Simulation summary

Task: estimate the r²SCAN+U result for Cd2Ni3F15 [P1].
Answer: cell volume per atom 12.0 Å^3/atom

Task: estimate the r²SCAN+rVV10 result for Cd3BeS4 [Pmn2_1].
Answer: mass per unit volume 4.52 g/cc, E_hull (compound itself excluded from the hull) 19 meV per atom and E_coh 3.40 eV per atom

Q: What does PBE give for K3Nb3O6(BO3)2 [P31m]?
A: The cell volume per atom is 13.7 Å^3/atom.
In experiments on it, the volume is 13.16 Å³/atom (diffraction).

Q: What does r²SCAN+rVV10 give for sodium tetrachlorozincate [I-42m]?
A: The cell volume per atom is 28.6 Å^3/atom.